First-principles data

| compound | symmetry | case | method | remark | result | experiment |
|---|---|---|---|---|---|---|
| Sc<sub>3</sub>CrO<sub>6</sub> | R-3, No. 148 | - | DFT-r2SCAN | the magnetic order is undecided | largest atomic magnetic moment 2.43 μ_B; saturation magnetization 0.00 T; energy change from FM to the most stable non-FM ordering -1 meV per magnetic atom | - |
| In<sub>12</sub>V<sub>3</sub>ReO<sub>28</sub> | Imm2, No. 44 | - | DFT-r2SCAN | - | bulk modulus B 168 GPa | - |
| zinc blende magnesium telluride | - | F<sub>i</sub> | the study of a defect in DD-RSH-CAM (with r2SCAN+rVV10's lattice and size correction) | - | DD-RSH-CAM donor transition level below the conduction band minimum 3.03 eV; DD-RSH-CAM acceptor transition level of the defect relative to the valence band maximum 1.00 eV; distance of the deepest charge transition level from the closer band edge, calculated with DD-RSH-CAM 1.00 eV | - |
| (102)-oriented Hf<sub>3</sub>Zr<sub>2</sub>Si<sub>4</sub> surface | P2<sub>1</sub>/c, No. 14 | - | DFT-r2SCAN | - | γ<sub>surf</sub> 2.05 J/m^2 | - |
| BaScO<sub>3</sub> | Pm-3m, No. 221 | - | r2SCAN+rVV10 | - | rigidity modulus 52 GPa; Young's modulus E 137 GPa | - |
| PX-phase lead titanate | - | - | DFT-r2SCAN | - | atomic volume 14.7 Å³ per atom | volume 14.65 Å³/atom (293 K, diffraction) |
| In<sub>2</sub>ZrSe<sub>3</sub> | P2<sub>1</sub>/m, No. 11 | - | r2SCAN+rVV10 | - | atomic volume 27.1 Å³ per atom | - |
| magnesium chromate | Cmcm, No. 63 | - | DD-r2SCANH | - | E<sub>g</sub>^dir − E<sub>g</sub> (DD-r2SCANH) 0.09 eV | - |